crystal & space group & system & measured & method & result \\
\hline
GaPtGe & F-43m & - & - & HSE & electronic density of states near the Fermi level (within about 0.4 eV) 0.264 states/eV per atom \\
CaTi2Cu3 & P4/mmm & - & - & DFT-LDA & electronic density of states near the Fermi level (within about 0.2 eV) 1.239 states/eV per atom; electron spin polarization in an energy window around E_F 6.17 %; maximum local spin moment 0.272 μ_B \\
Cd7S5Se2 & R3m & - & - & r²SCAN & lowest zone-center optical phonon frequency (negative if imaginary) 20.73 cm⁻¹; lattice thermal conductivity at 300 K, averaged over x, y and z 6.780 W m-1 K-1; κ_lat ⊥ c at 300 K 7.098 W m-1 K-1; mean phonon thermal conductivity κ_ph at 300 K, excluding phonon-isotope scattering 6.992 W m-1 K-1 \\
PtCoSi4 & R-3m & - & - & GGA-PBEsol & electronic density of states near the Fermi level (within about 0.2 eV) 0.186 states/eV per atom; G_VRH 53.25 GPa; Hill Young's modulus E_H 145.2 GPa; C11 254.4 GPa; C12 124.4 GPa; C13 144.9 GPa \\
GdInO3 & R-3c & - & - & r2SCANh & maximum local spin moment 6.785 μ_B \\
CoNaF6 & R-3 & at the lattice parameters of NaIrF6 & - & LDA+U & calculated band gap 0.00 eV \\
AgAlTe2 & I-42d & - & volume 29.31 Å³/atom (diffraction) & r2SCAN+D3(BJ) & cell volume per atom 30.2 A^3/atom \\
RuHf2N3 & Immm & - & - & PET-MAD-S 1.6 (machine-learned potential) & E_f -1.21 eV per atom \\
ordered Si0.875Sn0.125 & I-42m & - & - & GGA-PBEsol & calculated band gap 0.33 eV \\
CaCu2Ag2 & I4/mmm & - & - & optB88-vdW & electronic density of states near the Fermi level (within about 0.2 eV) 0.370 states/eV per atom \\
AuSrSb & P-6m2 & uniaxial [11-20] strain of +1.6% & - & GGA-PBEsol & lowest zone-center optical phonon frequency (negative if imaginary) 28.68 cm⁻¹ \\
AgRbCsSb & Ama2 & - & - & GGA-PBEsol & transverse sound velocity v_t of the polycrystalline aggregate 1.153 km/s; Debye temperature derived from elastic moduli 114.0 K \\